Calculated properties

Sr2TiTaO6 [P4/mmm]
functional: r²SCAN
remark: doubtful: it includes the strain energy of another functional's geometry
enthalpy of formation: -3.34 eV/atom

Hf3TiAl2C2 [No. 164], P-3m1-ordered, unlike-pair fraction 17%
functional: PET-MAD-S 1.6 (machine-learned potential)
enthalpy of formation: -0.79 eV/atom

LaCrO3 (lanthanum chromite) [No. 62]
functional: AM05
remark: not the ground state; doubtful: it includes the strain energy of another functional's geometry
enthalpy of formation: -2.81 eV/atom
measured: formation enthalpy = -1536 kJ/mol (298.15 K, from solid-state cell emf measured at 875-1175 K)

CaMn3Ni4O12 [No. 204]
functional: PBE+U
enthalpy of formation: -1.57 eV/atom

Bi2TiAlO6 [No. 146]
functional: r²SCAN
enthalpy of formation: -2.24 eV/atom

MgZn2O3 [No. 156], P3m1-ordered, unlike-pair fraction 33%
functional: r²SCAN
enthalpy of formation: -2.04 eV/atom

AgCu2Ga [F-43m]
functional: PET-OMat-S (machine-learned potential)
enthalpy of formation: 0.03 eV/atom

CrTaNbC3 [No. 156]
functional: GGA-PBE
remark: doubtful: it includes the strain energy of another functional's geometry
enthalpy of formation: -0.35 eV/atom

stannite copper cadmium tin sulfide [No. 121]
functional: PBEsol+D3(BJ)
remark: doubtful: it includes the strain energy of another functional's geometry
enthalpy of formation: -0.47 eV/atom

BeCd3S2Se2 [No. 156]
functional: PET-OMAD-S (machine-learned potential)
enthalpy of formation: -0.61 eV/atom

AuInSSe [No. 160]
functional: LDA
remark: doubtful: it includes the strain energy of another functional's geometry
enthalpy of formation: -0.25 eV/atom

ordered W0.25Mo0.75 [No. 51]
functional: PET-MAD-S 1.6 (machine-learned potential)
enthalpy of formation: 0.00 eV/atom